2H-WSe$_{2}$ (P6$_{3}$/mmc), +0.75% isotropic strain within the (0001) plane; DFT-PBE; reciprocal of the direction-averaged inverse hole effective mass 0.856 m_0; vs experiment: WSe2 (monolayer, P63/mmc): hole mass 0.45 m_e (monolayer, temperature dependence of Shubnikov-de Haas oscillation amplitude)
orthorhombic CsRbIn$_{2}$BrCl$_{5}$ (Imm2); PBE+D3; cell volume per atom 34.0 Å3/atom
tetragonal SiO$_{2}$ (I$\bar{4}$m2); DFT-PBEsol; heat of formation -2.86 eV atom⁻¹; vs experiment: SiO2 (alpha, P3121): formation enthalpy -910.94 kJ/mol (298 K)
trigonal BaAg$_{2}$S$_{2}$ (P$\bar{3}$m1); GW (G0W0 from PBEsol); calculated band gap 1.59 eV
tetragonal AuIn (P4/mmm); revPBE+D3(BJ); calculated band gap 0.00 eV; vs experiment: AuIn (phase not stated): band gap 0 eV (a metal, no gap)
rhombohedral Al$_{5}$P$_{3}$As$_{2}$ (R3m); DFT-PBE (remark: without LO-TO splitting); highest Γ-point phonon frequency 446 cm⁻¹
wurtz-stannite Ag$_{2}$CdGeS$_{4}$; DFT-PBEsol; cell volume per atom 22.3 Å3/atom
orthorhombic Ni$_{3}$AgCu$_{2}$Bi$_{2}$ (Pmm2), -2.4% axial strain along [010] at fixed cross-section; DFT-PBE; avg. NN distance r$_{NN}$ 2.618 Å; shortest Cu nearest-neighbour distance 2.514 Å; d$_{max}$ from Cu to its first coordination shell 2.902 Å